Relaxed structures from a DFT study of interstitial C in InAs (F-43m)

They can include metastable forms and reference structures, such as a clean host or a free molecule. Learned potentials proposed many of the starting structures, and made any amorphous part.

A periodic cell (As27CIn27), relaxed in r2SCAN+rVV10 with forces of up to 0.27 eV/Å left:
55
Lattice="9.1235 0 -9.1235 0 9.1235 -9.1235 9.1235 9.1235 0" pbc="T T T"
In 9.333 9.324 -17.984
As 13.831 13.893 -16.839
As 16.79 16.842 -16.688
C 10.271 10.49 -16.346
As 11.794 11.572 -16.226
In 15.152 12.203 -15.281
In 11.944 9.01 -15.203
In 8.939 11.839 -15.155
In 18.158 15.151 -15.226
As 13.634 10.61 -13.768
As 10.5 13.601 -13.785
As 16.695 13.625 -13.672
As 13.591 16.594 -13.711
As 10.498 7.541 -13.63
As 7.425 10.52 -13.574
In 12.104 12.169 -12.264
In 12.153 6.099 -12.162
In 15.17 15.164 -12.161
In 9.015 9.072 -12.063
As 4.748 10.502 -10.876
As 13.675 7.675 -10.707
As 10.601 10.648 -10.689
As 13.63 13.624 -10.676
As 7.604 13.752 -10.656
As 10.727 4.484 -10.628
As 7.588 7.453 -10.561
As 16.798 10.628 -10.565
As 10.613 16.807 -10.579
In 3.531 12.21 -9.448
In 15.33 6.314 -9.191
In 12.13 9.144 -9.161
In 9.095 12.173 -9.162
In 12.134 15.183 -9.179
In 9.162 5.945 -9.063
In 6.085 9.075 -9.105
In 15.191 12.159 -9.14
As 4.464 7.611 -7.621
As 10.619 7.6 -7.64
As 13.657 10.626 -7.619
As 7.576 10.651 -7.635
As 10.608 13.683 -7.625
As 7.593 4.465 -7.543
In 12.078 5.992 -6.156
In 6.062 6.108 -6.115
In 15.084 9.046 -6.066
In 9.093 9.121 -6.114
In 12.135 12.153 -6.116
As 4.507 4.597 -4.615
As 7.593 7.605 -4.579
As 10.627 10.628 -4.595
In 6.098 3.17 -3.106
In 9.154 6.109 -3.053
In 12.118 9.063 -3.1
In 6.127 9.186 -3.068
In 0.017 3.019 -3.024

A periodic cell (As27CIn27, charge +1, atomic moments summing to 0.6 μB), relaxed in r2SCAN+rVV10 with forces of up to 0.17 eV/Å left:
55
Lattice="9.1235 0 -9.1235 0 9.1235 -9.1235 9.1235 9.1235 0" pbc="T T T"
C 9.985 10.504 -16.655
As 13.75 13.803 -16.653
As 16.594 16.674 -16.634
In 18.2 15.166 -15.211
As 10.562 13.62 -13.782
As 10.558 7.604 -13.687
As 7.572 10.611 -13.747
As 13.684 10.71 -13.652
As 16.696 13.693 -13.638
As 13.578 16.73 -13.626
In 15.192 9.114 -12.164
In 12.092 12.216 -12.172
In 15.149 15.227 -12.154
In 9.061 9.155 -12.149
As 4.644 10.682 -10.775
As 10.616 4.603 -10.678
As 13.637 7.622 -10.659
As 10.605 10.661 -10.66
As 7.596 13.702 -10.681
As 7.564 7.607 -10.643
As 16.66 10.683 -10.641
As 13.6 13.732 -10.647
As 10.503 16.797 -10.585
In 9.101 6.111 -9.121
In 12.118 9.149 -9.133
In 6.062 9.154 -9.136
In 9.09 12.184 -9.143
In 15.116 12.206 -9.148
In 12.07 15.259 -9.134
In 17.994 9.143 -8.986
As 2.478 10.226 -8.272
As 7.604 4.523 -7.654
As 4.593 7.546 -7.62
As 10.608 7.628 -7.609
As 7.586 10.653 -7.618
As 13.636 10.656 -7.616
As 10.603 13.69 -7.613
In 9.082 2.905 -6.204
In 6.125 6.04 -6.099
In 12.087 6.113 -6.063
In 9.088 9.136 -6.082
In 6.108 12.173 -6.085
In 12.128 12.178 -6.098
In 15.069 9.113 -6.042
In 3.195 8.967 -5.89
As 4.541 4.575 -4.603
As 7.582 7.602 -4.572
As 10.613 10.655 -4.573
In 6.146 3.086 -3.159
In 3.027 6.11 -3.087
In 9.131 6.085 -3.073
In 12.068 9.152 -2.987
In 9.11 12.146 -3.038
In 3.401 3.409 -0.261
In 6.085 6.123 -0.06
